First-principles data

Task: estimate the SOGGA result for Rh2NiGe (110) (Fm-3m) (film thickness 4.2 Å).
Answer: DOS near EF (about ±0.2 eV) 1.415 states/eV per atom and largest single-site spin moment (m_max) 0.826 Bohr magnetons

As measured, WMoS2Se2 (alloy, P63/mmc) has an optical gap of 1.74 eV (nanostructure, UV-Vis absorbance).
Task: estimate the vdW-DF-C09 result for WMoS2Se2 (P-6m2).
Answer: calculated largest energy gap near the Fermi level 0.409 eV and calculated electronic gap between occupied and empty levels 0.409 eV

Task: estimate the DFT-PBEsol result for the (11-20) surface of Nb2GaC MAX phase (P63/mmc) (4.7 Å film).
Answer: DOS near EF (about ±0.2 eV) 0.488 states/eV per atom

Task: estimate the DFT-PBEsol result for Cr4CuTe8 (F-43m).
Answer: DOS near EF (about ±0.4 eV) 0.394 states/eV per atom, near-EF spin polarization 36.12 % and largest single-site spin moment (m_max) 2.750 Bohr magnetons

Q: What does r2SCAN+SOC give for SnPb7S2Se4Te2 (I4/mmm) (remark: doubtful: it includes the strain energy of another functional's geometry)?
A: The mixing enthalpy with respect to P4/mmm Sn4SSe2Te and P4/mmm Pb4SSe2Te is 6.464 meV per atom.

Task: estimate the rMS-RPBEl result for BaPt2GeBi (010) (P2_1/m) (film thickness 9.3 Å).
Answer: workfunction 3.31 eV

Task: estimate the TPSS result for CsKSnF6 (P3m1).
Answer: heat of formation -2.74 eV atom⁻¹

Task: estimate the SOGGA result for Sn substituting for Al in CaScAu4Al2 (R-3m) (1 in 8).
Answer: DOS near EF (about ±0.4 eV) 0.395 states/eV per atom

Task: estimate the DFT-r2SCAN result for Ni substituting for Pt in SrPt2GaAl (I-4m2) (1 in 10).
Answer: DOS near EF (about ±0.4 eV) 0.452 states/eV per atom

Task: estimate the r2SCAN+rVV10 result for Ni-site Ag (Ag_Ni) (9-fold site) in Mg3TiNi4 (P4/mmm) (1-in-16 replacement).
Answer: DOS near EF (about ±0.4 eV) 0.589 states/eV per atom

Task: estimate the r2SCAN+D3(BJ) result for CaS2O6 (R3).
Answer: heat of formation -1.89 eV atom⁻¹

Q: What does DFT-PBEsol give for AlB2N2P (100) (I-4m2) (film thickness 4.5 Å)?
A: The surface energy σ is 1.81 J/m2.